First-principles data

r2SCAN predicts that HoYRu₂B₄ (#38) has an average volume per atom of 14.4 Å³ per atom.

r2SCAN predicts that Ba₃Bi₄O₁₂ (#229) has a spectral width of the transparent region above the lowest plasmon frequency of 0.22 eV, a spectral bandwidth of optical hyperbolicity of 0.00 eV, a metric chroma (C*) of 9, a lightness in CIE L*a*b* colour space of 36, a colour coordinate a* of -3 and a CIE b* of -8.

r2SCAN predicts that Ti4WN5 (I4/m) has a crystal density of 7.72 g/cm3, a formation energy ΔE_cp relative to the most competing phases of 87 meV atom⁻¹, a cohesive energy per atom of 6.62 eV/atom and a DOS(E_F) of 0.41 per eV per atom.

In the lab, PdS2 (Pbca) shows a formation enthalpy of -78 kJ/mol (give or take 0.044, at 298 K). r2SCAN gives PdS2 (Pnnm) a ΔE_f of -0.26 eV/atom.

r2SCAN predicts that ScTa3O6 (P6322) has a ΔE_f of -2.92 eV/atom.

AMSET without the carriers' screening of phonons (r2SCAN's bands fitted to HSE06's, with spin-orbit coupling) predicts that half-Heusler ScPdBi (temperature: 300, bands: hse06, carriers: holes, doping: 19) has a thermoelectric power from AMSET for 10¹⁹ holes/cm³ at room temperature of 250 μV/K, a maximum p-type power factor at room temperature from AMSET of 47.4 μW/(cm K²), a maximum p-type power factor along the best axis at room temperature from AMSET of 47.4 μW/(cm K²), a best-to-worst-axis S²σ ratio at room temperature from AMSET, at the hole concentration that maximises the best-axis S²σ of 1.0 and a ZT_max (p-type, T = 300 K, κ_ph assumed) of 0.82.

r2SCAN's bands fitted to HSE06's (with spin-orbit coupling) predicts that AuOCl (R-3) (temperature: 600, bands: hse06, doping: 21) has a bandgap of the input band structure (HSE06 with spin-orbit coupling, negative if the bands overlap) of 2.50 eV.

r2SCAN+U gives Ti₃O₄ (#12) an incompressibility of 153 GPa.

r2SCAN predicts that La₈LuAgSi₆O₂₆ (#143) has a total magnetic moment per atom of 0.00 μB per atom.

r2SCAN+U predicts that CsCuWO₄ (#216) has a crystal density of 4.57 g/cm3 and a formation energy ΔE_cp relative to the most competing phases of 104 meV atom⁻¹.

r2SCAN+U predicts that the FeSn₂SbO₈ (130) surface (#71) (remark: may be polar) has a γ_surf of 1.52 J m-2.

HSE06 gives LiAlSiS4 (P-42c) a calculated minimum vertical gap between the valence and conduction bands of 4.06 eV.